DFT results

intermetallic Ti<sub>4</sub>Co<sub>5</sub>Ni in P4/mmm, No. 123 by MACE-MPA-0 (machine-learned potential) → volume 12.7 Å³ per atom
rutile GeO<sub>2</sub> by PET-OMAD-S+D3(BJ) (machine-learned potential) → volume 9.3 Å³ per atom [measured: volume 9.23 Å³/atom (diffraction)]
cobalt nickel oxide (CoNi<sub>5</sub>O<sub>6</sub>) in P-3m1, No. 164, (0001) in-plane biaxial strain of +1.2% by PET-OMat-S (machine-learned potential) → volume 9.6 Å³ per atom
Al<sub>4</sub>PAs<sub>3</sub> in Pm, No. 6 by PBE+D3(BJ) → volume 22.5 Å³ per atom